Calculated properties

hexagonal Hf₃Sb [P6₃/mmc]
functional: PBE
enthalpy of formation: -0.22 eV/atom

orthorhombic BaSrCuO₃ [Imm2]
functional: LDA
enthalpy of formation: -2.33 eV/atom

FeCoPt6Ni4 [I4/mmm]
functional: r²SCAN
remark: doubtful: it includes the strain energy of another functional's geometry
enthalpy of formation: -0.18 eV/atom

zircon-type ThSiO₄
functional: PBEsol
enthalpy of formation: -3.42 eV/atom
experiment: formation enthalpy -2144 kJ/mol (powder, 298 K, oxide melt solution calorimetry)

tetragonal Zr₃TiO₈ [I4̄2m]
functional: PBEsol
remark: doubtful: it includes the strain energy of another functional's geometry
enthalpy of formation: -3.44 eV/atom

TiTaSi4 [C2/m]
functional: revPBE
remark: doubtful: it includes the strain energy of another functional's geometry
enthalpy of formation: -0.39 eV/atom

monoclinic SnSi₇ [C2/m]
functional: PBE+rVV10L
remark: doubtful: it includes the strain energy of another functional's geometry
enthalpy of formation: 0.08 eV/atom

NaGeI3 [P21/m]
functional: MACE-MPA-0+D3(BJ) (machine-learned potential)
enthalpy of formation: -0.96 eV/atom